[r2SCAN+U] KV2O5 (Cmme): magnetic moment = 0.0 μB/atom
[DFT-PBE] CeRu3Ge2 (P6/mmm): cell volume per atom = 17 Å3/atom
[DFT-r2SCAN] KMgAs (P4/nmm): cell volume per atom = 27 Å3/atom
[r2SCAN+U] Li2Ni3RuO8 (R-3): mass per unit volume = 4.99 g/cm^3, energy relative to the most stable decomposition products = 7 meV per atom
[DFT-PBE] Rb2ReN3 (Cmcm): calculated band gap E_g = 0.6 eV
[r2SCAN+U] NiO2 (R-3m): mass per unit volume = 4.89 g/cm^3, energy relative to the most stable decomposition products = 144 meV per atom
[DFT-r2SCAN] NaDyS2 (R-3m): formation energy per atom = -2.2 eV atom⁻¹
[an independent-particle absorption spectrum (r2SCAN+rVV10, shifted to HSE06's gap)] TlSbTe2 (R-3m), gap: HSE06, wavelength: 589, thickness: 500: calculated energy of the absorption threshold above the fundamental gap = 0.46 eV, polarization anisotropy of the absorption onset = 0.05 eV, absorption coefficient at 589 nm = 137.37 per μm, theoretical maximum solar cell efficiency for a film 500 nm thick = 5.1 %
[DFT-r2SCAN] KNbBr6 (F-43m): magnetic moment = 0.0 μB/atom
[DFT-r2SCAN] LaCoSi (P4/nmm): formation energy per atom = -0.6 eV atom⁻¹
[DFT-PBE] Te (Pm-3m): magnetic moment = 0.0 μB/atom
[DFT-HSE06] wurtzite LiI: calculated band gap E_g = 5.4 eV; vs observed: LiI (P63mc): optical gap 6.12 eV (film, exciton spectrum)
[r2SCAN+D3] MgV3O6 (P-1): mass per unit volume = 4.63 g/cm^3, electronic DOS g(E_F) = 0.09 per eV per atom
[DFT-PBE] Pr2Hf4O11 (C2): formation energy per atom = -3.4 eV atom⁻¹
[DFT-r2SCAN] Mn3FeGeAs (Pmm2): max. atomic moment = 3.83 μB, magnetisation μ_0M = 0.74 T, magnitude of the spin polarisation P at the Fermi energy = 18 %, energy advantage of parallel spin alignment over the best alternative arrangement = -89 meV per magnetic atom
[r2SCAN+rVV10] MgSeO3 (R-3): cell volume per atom = 13 Å3/atom
[DFT-r2SCAN] Ni5PtAl4 (R-3m), no spin: mass per unit volume = 8.25 g/cm^3, cohesion energy = 4.94 eV atom⁻¹, electronic DOS g(E_F) = 0.53 per eV per atom
[DFT-r2SCAN] CsKCrI4 (I-4m2): cell volume per atom = 49 Å3/atom
[DFT-r2SCAN] Mg2NbN3 (C2/c): formation energy per atom = -1.2 eV atom⁻¹
[r2SCAN+U] UO2 (Pnma): G = 57.8 GPa, elastic modulus (E) = 157 GPa; vs observed: UO2 (Fm-3m): Young's modulus 230.5 GPa (single crystal, 298 K, Voigt-Reuss-Hill average of ultrasonic single-crystal constants); UO2 (cubic, Fm-3m): shear modulus 87 GPa (293 K, polycrystal average from single-crystal data)
[DFT-r2SCAN] SrN (Immm): formation energy per atom = -0.5 eV atom⁻¹
[DFT-r2SCAN] AgF3 (C2/c): mass per unit volume = 4.74 g/cm^3, energy relative to the most stable decomposition products = 19 meV per atom, cohesion energy = 2.52 eV atom⁻¹
[DFT-HSE06] CsRb3O2 (R-3m): formation energy per atom = -0.9 eV atom⁻¹
[DFT-PBEsol] CaY2ZrO6 (R3): magnetic moment = 0.0 μB/atom